First-principles data

Formula  Space group  Case  experiment  Theory  Remark  Result
Li2NiO2  P-3m1  -  Li2NiO2 (Immm): volume = 9.39 Å³/atom (diffraction)  rigid-ion Morse (force field)  -  mean atomic volume 9 A^3/atom
tetragonal zinc gallium selenide (ZnGa2Se4)  I-42m, tetragonal  on the lattice of ZnIn2Se4  unstrained ZnGa2Se4 (defective stannite, I-42m): band gap = 2.44 eV (single crystal, 0 K, temperature-dependent optical absorption)  MGGAC  -  calculated minimum direct band gap 1.738 eV
trigonal Hf3TaAl2  P-3m1, trigonal  -  -  hybrid DFT (HSE06)  -  mean atomic volume 19 A^3/atom
hexagonal BaZnOSe  P63mc, hexagonal  on the lattice of BaZnOS  -  DFT (r2SCAN)  -  calculated Eg 2.8 eV
tetragonal molybdenum disilicide (MoSi2)  P4/mmm, tetragonal  -  MoSi2 (I4/mmm): highest zone-centre phonon = 440 cm⁻¹ (Raman scattering)  DFT-PBEsol  without LO-TO splitting  ω_max(Γ) 454 cm-1
tetragonal ordered Hf1.5Ti0.5Rh  P4mm, tetragonal  -  -  DFT-PBEsol  -  calculated Eg 0.0 eV
BaHfP2O8  P-3m1  -  -  BEEF-vdW  -  formation energy per atom -2.9 eV/atom
tetragonal LiBeAs  P4/nmm, tetragonal  +3% biaxial strain in the (100) plane, other dimensions held  -  GW (G0W0 from PBE)  -  calculated minimum direct band gap 1.766 eV
Ca3As2P  P-62m  +1.5% uniaxial strain along [0001]  -  DFT (r2SCAN)  -  mean atomic volume 26 A^3/atom
orthorhombic TlIn3Br4  Cmmm, orthorhombic  -  -  DFT (LDA)  doubtful: it includes the strain energy of another functional's geometry  formation energy per atom -0.8 eV/atom
cubic vanadium (V)  Im-3m, cubic  -  volume = 13.78 Å³/atom (diffraction)  WC  -  mean atomic volume 13 A^3/atom
tetragonal CuAgSn  P4/nmm, tetragonal  -  -  DFT (r2SCAN)  -  mean atomic volume 20 A^3/atom